Calculated properties

Within r2SCAN meta-GGA, Ga6Zn2Y [P6/mmm] is found to have a volume of 18 Å³ per atom.

Within AM05, Au [Fm-3m] is found to have a volume of 17 Å³ per atom. Measurements on it find a volume of 16.88 Å³/atom (293 K, diffraction).

Ga4AlSb5 [Cm] was studied in DFT (PBEsol) (remark: doubtful: it relaxed to a cell whose proportions differ from the given one's by over 8%), where its volume equals 29 Å³ per atom.

Ga6AsBi5 [R3] was studied in r2SCAN meta-GGA, where its volume equals 30 Å³ per atom.

Mn7Ag2Ru3 [P3m1] was studied in DFT (PBEsol), where its volume equals 12 Å³ per atom.

Ti5C2N3 [Immm] (+1.5% biaxial strain in the (001) plane) was studied in r2SCAN meta-GGA, where its volume equals 10 Å³ per atom.

Ga3PdLa2 [Fmmm] was studied in r2SCAN meta-GGA, where its volume equals 23 Å³ per atom.

Within r2SCAN meta-GGA, IrCr3 [Pm-3n] (at 10 GPa) is found to have a volume of 12 Å³ per atom. As measured, IrCr3 (Pm-3n) at ambient pressure has a volume of 12.71 Å³/atom (diffraction).

Within r2SCAN+D3(BJ), C10H4F2O2S [Pnma] (at 6 GPa) is found to have a volume of 9 Å³ per atom. In experiments on C10H4F2O2S (Pnma) at ambient pressure, the volume is 11.22 Å³/atom (120 K, diffraction).

SnMg2O4 [C2/m] was studied in rigid-ion Morse (force field), where its volume equals 12 Å³ per atom.

Within DFT (PBEsol), NbNaO3 [Pm-3m] (at 2 GPa) is found to have a volume of 12 Å³ per atom. Experiment gives NbNaO3 (Pm-3m) at ambient pressure a volume of 12.24 Å³/atom (diffraction).

Ga3Pt5 [Pbam] was studied in PET-OMAD-S (machine-learned potential), where its volume equals 15 Å³ per atom. When Ga3Pt5 (Cmmm) is measured, the volume is 14.74 Å³/atom (diffraction).